Simulation summary

Compound; Space group; System; Theory; Remark; Result; measured
Sr2(VO)3(SeO3)5; Pnma, no. 62; -; revPBE; it relaxed far from the starting structure; "cell length a 17.815 Å; cell parameter along the b axis 10.986 Å; unit-cell parameter c 9.369 Å"; a = 16.921, b = 10.644, c = 9.059 Å (293 K, diffraction, on the paper's own axes)
kesterite Cu2ZnGeS4; -; -; DFT-LDA; -; cell volume per atom 18 A^3/atom; -
Ce2O3; P-3m1; -; optB88-vdW; -; magnetic moment per atom 0.4 μB per atom; -
orthorhombic TmFeO3; -; -; r2SCAN0; 4f levels left out; calculated smallest direct gap 5.17 eV; -
cubic BSb; -; -; DFT-LDA; -; cell length a 5.183 Å; -
rhombohedral Bi2Te3; R-3m; on the r2SCAN+rVV10 structure; G0W0 from HSE06; -; calculated smallest direct gap 0.93 eV; smallest direct gap 0.18 eV
Fe3Si; Fm-3m, no. 225; -; BEEF-vdW; -; formation enthalpy -0.3 eV/atom; formation enthalpy -94.1 kJ/mol (298 K)
CaBi2; Cmcm; -; GGA-PBE; -; cell volume per atom 32 A^3/atom; volume 30.82 Å³/atom (diffraction)
cubic Li2S; -; -; optB88-vdW; -; cell volume per atom 15 A^3/atom; volume 15.62 Å³/atom (diffraction)
3R-CuAlO2; -; -; r2SCANh; -; calculated band gap Eg 3.2 eV; -
ilmenite-type NiTiO3; -; r2SCAN+U relaxed structure; HISS; -; calculated smallest direct gap 5.14 eV; -
wurtzite GaN; -; -; r2SCANh; -; static relative permittivity 10; static permittivity 10 (wurtzite)